Simulation summary

[DFT-r2SCAN] PtIrGeSi (Pm): volume per atom = 15.3 Å3/atom
[DFT-HSE06] CsSrBi (P4/nmm), at 3 GPa: volume per atom = 43.6 Å3/atom
[SevenNet-0 (machine-learned potential)] TiNbF6 (Fm-3m): volume per atom = 16.8 Å3/atom
[DFT-PBEsol] Hf₂Zr₂RuRh₃ (Pm), Amm2 configuration, 40% heteroatomic pairs: volume per atom = 17.3 Å3/atom
[DFT-PBEsol] Mn₇Ru (I4/mmm): volume per atom = 11.1 Å3/atom
[r²SCAN-L] Ti₃Nb₃Ir₂ (Pmm2): volume per atom = 16.4 Å3/atom
[PET-MAD-S 1.6 (machine-learned potential)] BaMoSe₄ (I4₁/a): volume per atom = 32.2 Å3/atom
[DFT-PBEsol] RhCuAl₆ (P6̄m2): volume per atom = 15.2 Å3/atom
[DFT-r2SCAN] Ta₃Cr₂Mo₄ (P3̄m1), uniaxially strained by +2.25% along [11̄00]: volume per atom = 15.6 Å3/atom
[EAM (force field)] Co₅Cu (P6̄m2): volume per atom = 11.2 Å3/atom
[DFT-r2SCAN] dhcp Al, +2.25% (0001) biaxial strain: volume per atom = 16.4 Å3/atom; vs lab value: unstrained Al (Fm-3m): volume 16.41 Å³/atom (diffraction)
[r²SCAN+D3(BJ)] C₇H₇NO₃S (P1̄): volume per atom = 9.7 Å3/atom; vs lab value: volume 10.10 Å³/atom (120 K, diffraction)
[DFT-r2SCAN] CsYS₂ (P6₃/mmc): volume per atom = 29.1 Å3/atom
[MACE-MPA-0 (machine-learned potential)] Zr₈Nb (I4/mmm): volume per atom = 22.7 Å3/atom
[SevenNet-0 (machine-learned potential)] CuCrTe₂ (R3̄m), at 6 GPa (remark: doubtful: it relaxed to a cell whose proportions differ from the given one's by over 8%): volume per atom = 20.1 Å3/atom
[PET-OMat-S+D3(BJ) (machine-learned potential)] SiO2 (P-3m1): volume per atom = 9.3 Å3/atom; vs lab value: SiO2 (P3221): volume 12.56 Å³/atom (298 K, diffraction)
[r²SCAN+D3(BJ)] SnZrSe₂Te₂ (Cm), -3.6% (100) biaxial strain: volume per atom = 28.1 Å3/atom
[HSE12] Cs₂AgAuSe₂ (P6̄m2): volume per atom = 32.4 Å3/atom
[GFN1-xTB (tight binding)] TiMoS₂Se₂ (P3m1), uniaxially strained by -1.5% along [112̄0] (remark: doubtful: it relaxed to a cell whose proportions differ from the given one's by over 8%): volume per atom = 18.4 Å3/atom
[r²SCAN-L] rock-salt InP (Fm-3m), -1% biaxial strain in the (001) plane: volume per atom = 20.6 Å3/atom; vs lab value: unstrained InP (F-43m): volume 25.27 Å³/atom (diffraction)
[DFT-PBEsol] Mg₂PdGaO₆ (R3): volume per atom = 10.2 Å3/atom
[DFT-PBEsol] HfZrNbSe₆ (P3m1): volume per atom = 21.9 Å3/atom
[DFT-r2SCAN] InGa₂Se₄ (P4̄2m), -1.2% (100) biaxial strain: volume per atom = 27.8 Å3/atom
[PET-OMat-S (machine-learned potential)] VWB₂ (Amm2): volume per atom = 9.8 Å3/atom
[SG4] AuAl₈ (I4/mmm): volume per atom = 16.1 Å3/atom
[r²SCAN+rVV10] IrGa₄Al (I4/mcm): volume per atom = 16.4 Å3/atom
[DFT-r2SCAN] AlB2-type CrB₂ (P6/mmm): volume per atom = 7.8 Å3/atom; vs lab value: volume 7.82 Å³/atom (diffraction)
[r²SCAN+D3(BJ)] Ti₃ZrS₃Se₅ (Cm): volume per atom = 21.8 Å3/atom
[PET-OMat-S (machine-learned potential)] Ni₉In₂GaN₃ (P3̄m1): volume per atom = 11.3 Å3/atom
[BEEF-vdW] Pd₆AuCu₂Sn₃ (Pmmm), -2.25% (010) biaxial strain: volume per atom = 16.5 Å3/atom
[DFT-r2SCAN] La₂CuSn₆ (Amm2), +1% (001) biaxial strain: volume per atom = 27.5 Å3/atom
[rVV10] C₅H₅ClIAs (P2₁/m): volume per atom = 16.2 Å3/atom